{"compound": "HBO2", "space_group": "Pmn2_1", "method": "HSE06", "formation energy per atom [eV atom⁻¹]": -1.4, "experiment": "HBO2 (phase not stated): formation enthalpy -794.25 kJ/mol (298.15 K)"}
{"compound": "Yb2NiSi", "space_group": "R3m", "method": "PBE", "net magnetization [μB per atom]": 0.0}
{"compound": "MgNi2In3Sn2", "space_group": "Amm2", "system": "no spin", "method": "r2SCAN", "formation energy per atom [eV atom⁻¹]": -0.1}
{"compound": "Ba(OH)Cl·2H2O", "space_group": "P4/nmm", "method": "PBE", "mean atomic volume [Å^3/atom]": 13}
{"compound": "KMn4AsSe3", "space_group": "Amm2", "method": "r2SCAN", "net magnetization [μB per atom]": 0.0}
{"compound": "Sr2NiIrO6", "space_group": "P4/m", "method": "r2SCAN", "theoretical energy band gap [eV]": 0.0}
{"compound": "K4Ag(CO3)2F2", "space_group": "Cmce", "method": "r2SCAN", "maximum on-site magnetic moment [Bohr magnetons]": 0.06, "spontaneous magnetization [T]": 0.03, "spin polarization ratio at the Fermi energy (absolute value) [%]": 94, "energy gain of the FM state over the most stable alternative spin configuration [meV per magnetic atom]": 10}
{"compound": "KBS2O8", "space_group": "P1", "method": "HSE06", "theoretical energy band gap [eV]": 8.4}
{"compound": "CuTaO3", "space_group": "C2/m", "method": "r2SCAN", "net magnetization [μB per atom]": 0.0}
{"compound": "YFe3Co2", "space_group": "Cmmm", "method": "r2SCAN", "theoretical energy band gap [eV]": 0.0}
{"compound": "Ba2Cr3RuAs4", "space_group": "C2/m", "method": "r2SCAN", "maximum on-site magnetic moment [Bohr magnetons]": 3.16, "spontaneous magnetization [T]": 0.00, "spin polarization ratio at the Fermi energy (absolute value) [%]": 0.0, "energy gain of the FM state over the most stable alternative spin configuration [meV per magnetic atom]": -29}
{"compound": "InThF7", "space_group": "C2", "method": "HSE06", "mean atomic volume [Å^3/atom]": 15}
{"compound": "SnSi2O5", "space_group": "C2/c", "method": "r2SCAN", "mean atomic volume [Å^3/atom]": 14}
{"compound": "Na3VCl6", "space_group": "P2_1/c", "method": "r2SCAN", "net magnetization [μB per atom]": 0.0}
{"compound": "arsenopyrite-type RhSb2", "method": "r2SCAN", "mass per unit volume [g cm⁻³]": 8.65, "energy relative to the most stable decomposition products [meV atom⁻¹]": -35, "E_coh [eV atom⁻¹]": 4.01, "experiment": "density 8.89 g/cm³ (X-ray density)"}
{"compound": "ScZrAu2Si2", "space_group": "P-6m2", "method": "r2SCAN", "net magnetization [μB per atom]": 0.0}
{"compound": "LaLu2Zn9", "space_group": "R-3m", "method": "r2SCAN", "theoretical energy band gap [eV]": 0.0}
{"compound": "CsSn", "space_group": "C2/c", "method": "HSE06", "theoretical energy band gap [eV]": 1.5}
{"compound": "Sr2FeWO6", "space_group": "P2_1", "method": "r²SCAN+U", "mass per unit volume [g cm⁻³]": 6.53}
{"compound": "YPtSn", "space_group": "I4_1md", "method": "r2SCAN", "net magnetization [μB per atom]": 0.0}
{"compound": "elpasolite Cs2NaBiF6", "method": "HSEsol", "mean atomic volume [Å^3/atom]": 19, "experiment": "volume 19.40 Å³/atom (diffraction)"}
{"compound": "Li2B2O3F2", "space_group": "P321", "method": "rev-vdW-DF2", "mean atomic volume [Å^3/atom]": 11}
{"compound": "BiTe", "space_group": "P-3m1", "method": "vdW-DF-cx", "theoretical energy gap of a single layer in vacuum [eV]": 0.00}
{"compound": "BaCdOS", "space_group": "P6_3mc", "method": "r²SCAN+rVV10", "formation energy per atom [eV atom⁻¹]": -1.9}